First-principles data

LDA predicts that WVN2 (#156) (+1.8% shear strain between [1-100] and [11-20]) has an average DOS within approximately ±0.2 eV of the Fermi level of 0.800 states/eV per atom, a strain-induced change in total energy of 1.073 meV per atom and a shear stress component of 1.568 GPa. rev-vdW-DF2 predicts that Mo3VSe4Te4 (#8) (+0.5% uniaxial strain along [100]) has a cell volume per atom of 22.7 Å3/atom. PBEsol predicts that sodium niobate (#38) has a cell volume per atom of 12.4 Å3/atom. As measured, NaNbO3 (Pbcm) has a volume of 11.92 Å³/atom (diffraction). SCAN gives Sc2Tl (#194) a calculated bandgap energy of 0.00 eV. PBEsol+D3(BJ) predicts that sphalerite zinc telluride (-2% biaxial strain in the (110) plane) has a calculated minimum direct band gap of 1.432 eV. Measurements on unstrained ZnTe (F-43m) find a band gap of 2.3 eV (300 K). PBEsol gives CaPbNb2O6 (#99) an average DOS within approximately ±0.2 eV of the Fermi level of 0.313 states/eV per atom. r²SCAN gives 8H-zinc sulfide (+1.5% uniaxial strain along [0001]) a strain-induced change in total energy of 1.720 meV per atom and a uniaxial tensile stress (negative in compression) of 1.874 GPa. MACE-MPA-0 (machine-learned potential) gives Cs2Mn3N2Se (#191) (remark: not the ground state) a ΔH_f of 0.09 eV/atom. r²SCAN gives CoFe2CrO6 (#12) a maximum local spin moment of 4.020 μ_B. HSE06@PBE gives Ca4PI5 (I4/mmm) (on the lattice of Ca4AsI5) a calculated bandgap energy of 3.02 eV. LAK predicts that Heusler MnCo2Ga (Fm-3m) has an average DOS within approximately ±0.2 eV of the Fermi level of 0.847 states/eV per atom, an avg. Fermi velocity v_F of 2.942 10⁵ m/s, an electron spin polarization in an energy window around E_F of -45.34 % and a maximum local spin moment of 3.153 μ_B. In the lab, it shows an ordered moment of 3 μB (L21, for Mn). PBEsol predicts that AgTe (P63/mmc) (remark: doubtful: it includes the strain energy of another functional's geometry) has a structural energy difference relative to the Pnma form of -5.72 meV per atom. MACE-MPA-0 (machine-learned potential) gives GdYH2O4 (#6) (remark: without LO-TO splitting) an ω_max(Γ) of 3673 cm-1. PBEsol predicts that ordered Hf0.75Zr0.25Se2 (#111) has a ΔH_f of -1.06 eV/atom. rVV10 predicts that Mo2SeTe3 (P3m1) (-2% uniaxial strain along [0001]) has a strain-induced change in total energy of 1.717 meV per atom and a uniaxial tensile stress (negative in compression) of -1.137 GPa. PBEsol predicts that HfMoN2 (P-3m1) (remark: doubtful) has an average DOS within approximately ±0.2 eV of the Fermi level of 0.257 states/eV per atom. PET-OMat-S (machine-learned potential) gives Hf4Cr2CN (P-3m1) a stiffness matrix element C44 of 59.75 GPa, a Poisson's ratio ν_H in the Hill approximation of 0.306, a longitudinal acoustic velocity (polycrystalline average) of 4.780 km s⁻¹, an isotropic aggregate V_S of 2.529 km s⁻¹ and a Debye characteristic temperature from elastic data of 336.5 K. rev-vdW-DF2 predicts that ordered W0.5Mo0.5O3 (#6) has a cell volume per atom of 12.7 Å3/atom. PBEsol gives PbSi6C7 (R3m) a volumetric mass density of 4.819 g/cm^3, a ⟨d_NN⟩ of 1.899 Å, an a of 3.163 Å, a unit-cell parameter c of 54.86 Å and a mean distance d_avg of the 4 nearest atoms from the Pb site of 2.160 Å. PBE gives HfMnGa2 (#65) an average DOS within approximately ±0.2 eV of the Fermi level of 0.603 states/eV per atom, an electron spin polarization in an energy window around E_F of 4.04 % and a maximum local spin moment of 2.595 μ_B. SCAN gives TaW (#65) (-2.25% uniaxial strain along [001]) an average DOS within approximately ±0.2 eV of the Fermi level of 0.699 states/eV per atom and an avg. Fermi velocity v_F of 6.754 10⁵ m/s. PBE predicts that ScZnAlC2 (#115) has a calculated minimum direct band gap of 0.603 eV. non-SCC DFTB (tight binding) predicts that rutile-type silica has a cell volume per atom of 7.5 Å3/atom. Experiment gives it a volume of 7.75 Å³/atom (diffraction). PET-OMat-S (machine-learned potential) gives InBNP (P3m1) a cell volume per atom of 14.1 Å3/atom. PBE gives potarite (PdHg) (P4/mmm) (+4.5% biaxial strain in the (001) plane) a cell volume per atom of 18.2 Å3/atom. Measurements on unstrained PdHg (P4/mmm) find a volume of 16.95 Å³/atom (diffraction). r²SCAN predicts that TmSb (Fm-3m) (remark: doubtful) has an average DOS within approximately ±0.2 eV of the Fermi level of 2.573 states/eV per atom and an avg. Fermi velocity v_F of 1.293 10⁵ m/s. r²SCAN predicts that In2AlSb3 (Imm2) has a ΔH_f of -0.25 eV/atom. PBEsol+D3(BJ)+SOC gives ordered AlAs0.5Sb0.5 (#115) a reciprocal of the direction-averaged inverse hole effective mass of 0.182 m₀, a G_VRH of 33.56 GPa, an isotropic Young's modulus in the Voigt–Reuss–Hill (VRH) scheme of 86.06 GPa, a stiffness matrix element C11 of 118.1 GPa and a stiffness matrix element C12 of 29.30 GPa. PBE gives tantalum pentoxide (#25) (+3% biaxial strain in the (100) plane, other dimensions held) a calculated minimum direct band gap of 2.378 eV. When unstrained Ta2O5 (Amm2) is measured, the band gap is 4.0 eV (powder, diffuse reflectance). PBE gives Al2Cu (#12) (-1% biaxial strain in the (001) plane) a calculated bandgap energy of 0.00 eV. When unstrained Al2Cu (Al2Cu type, I4/mcm) is measured, the band gap is 0 eV (a metal, no gap). r²SCAN+rVV10 gives PAsO4 (#62) (-1.6% biaxial strain in the (001) plane) a lowest ω_opt(Γ) (< 0 if imaginary) of 55.89 cm-1. AM05 predicts that fcc palladium has a B_0 of 207 GPa. Measurements on it find a bulk modulus of 180.8 GPa (fcc).